Computed values

With hybrid DFT (HSE06), we obtain for SrLa2Ga3 (P4/mmm) a theoretical band-gap energy of 0.00 eV.
With HISS, we obtain for ZrAgGa (P6<sub>3</sub>/mmc) a theoretical band-gap energy of 0.00 eV.
With MN15, we obtain for ScInN<sub>2</sub> (I4<sub>1</sub>/amd) (-0.75% biaxial strain in the (001) plane) a theoretical band-gap energy of 3.88 eV.
With hybrid DFT (HSE06), we obtain for Pb<sub>3</sub>Si<sub>5</sub> (I-42m) (remark: doubtful) a theoretical band-gap energy of 0.25 eV.
Calculations on LaMnAsO<sub>6</sub> (P312) with PBEsol+DMFT yield a theoretical band-gap energy of 2.77 eV.
Calculations on SrAg2PbCl6 (R-3) (+1.5% uniaxial strain along [1-100]) with hybrid DFT (HSE06) (remark: doubtful: the k-points may have missed a band edge, or a crossing of bands) yield a theoretical band-gap energy of 4.62 eV.
With hybrid DFT (HSE06), we obtain for normal spinel magnesium aluminum oxide (-2.4% biaxial strain in the (111) plane, other dimensions held) a theoretical band-gap energy of 7.64 eV.
With HSE06+D3(BJ), we obtain for NbReSSe3 (P3m1) a theoretical band-gap energy of 0.00 eV.
Calculations on Mg<sub>4</sub>SSe<sub>2</sub>Te (P-4m2) (+1.6% uniaxial strain along [110]) with r2SCAN0 yield a theoretical band-gap energy of 3.82 eV.
Calculations on zinc-blende aluminium antimonide (-3.6% biaxial strain in the (001) plane, other dimensions held) with DFT (PBEsol) yield a theoretical band-gap energy of 0.87 eV. Experimentally, unstrained AlSb (F-43m) has a band gap of 1.6 eV.
With mBEEF, we obtain for vanadium(IV) telluride (VTe<sub>2</sub>) (R3m) a theoretical band-gap energy of 0.00 eV.
With hybrid DFT (HSE06), we obtain for Hf<sub>2</sub>Au<sub>3</sub>Li (P4mm) a theoretical band-gap energy of 0.00 eV.
With hybrid DFT (HSE06), we obtain for Y<sub>4</sub>CNO<sub>2</sub> (I4/mmm) a theoretical band-gap energy of 0.00 eV.
With DFT (r2SCAN), we obtain for BaAl<sub>2</sub>SiSe<sub>6</sub> (P1) (+2.4% biaxial strain in the (010) plane, other dimensions held) a theoretical band-gap energy of 3.03 eV.
With r2SCAN+SOC, we obtain for iron monoaluminide (FeAl) (Imma) (at 2 GPa) a theoretical band-gap energy of 0.00 eV. Measurements on FeAl (Pm-3m) at ambient pressure find a band gap of 0 eV (metallic, no gap).
With DFT (PBEsol), we obtain for AuB (P-3m1) (on the lattice of PtB) a theoretical band-gap energy of 0.00 eV.
Calculations on rock-salt ZrN (Fm-3m) (-1.6% biaxial strain in the (110) plane) with hybrid DFT (HSE06) yield a theoretical band-gap energy of 0.00 eV. Experiment gives unstrained ZrN (NaCl type, Fm-3m) a band gap of 0 eV (a metal, no gap).
Calculations on In<sub>2</sub>GaAl<sub>2</sub>Sb<sub>5</sub> (R3m) (at 0.5 GPa) with hybrid DFT (HSE06) yield a theoretical band-gap energy of 0.58 eV.
With WC, we obtain for gallium orthoniobate (GaNbO<sub>4</sub>) (F-43m) (+1.5% uniaxial strain along [110], other dimensions held) a theoretical band-gap energy of 4.97 eV.
Calculations on InGaSe2 (P3m1) (+4.5% shear strain between [11-20] and [0001]) with r2SCAN+rVV10 yield a theoretical band-gap energy of 0.86 eV.
With hybrid DFT (HSE06), we obtain for B<sub>5</sub>N<sub>2</sub>P<sub>2</sub>As (I-4m2) a theoretical band-gap energy of 1.10 eV.
With r2SCAN+rVV10, we obtain for Hf<sub>2</sub>SnS<sub>4</sub>Se<sub>2</sub> (Cm) a theoretical band-gap energy of 0.60 eV.
With DFT (PBEsol), we obtain for shandite-type Ni<sub>3</sub>In<sub>2</sub>Se<sub>2</sub> (at 16 GPa) a theoretical band-gap energy of 0.00 eV.
With rMS-RPBEl, we obtain for LiCuGa<sub>2</sub>Se<sub>2</sub>S<sub>2</sub> (C2) a theoretical band-gap energy of 1.58 eV.